formula, symmetry, case, functional, remark, volume per atom [Å³/atom], measured
MnFe₄Al₃, P4/mmm, -, DFT-r2SCAN, doubtful: it relaxed to a cell whose proportions differ from the given one's by over 8%, 12.7, -
H₄FeO₂Cl₂, C2/m, +3% uniaxial strain parallel to [001], vdW-DF-cx, -, 11.6, unstrained H4FeO2Cl2 (C2/m): volume = 12.57 Å³/atom (diffraction)
YMoN₂, R3̄m, -, SCAN+rVV10, -, 11.7, -
ordered In₂BiSe₀.₅S₀.₅, I4̄m2, -, r2SCAN+D3(BJ), -, 26.8, -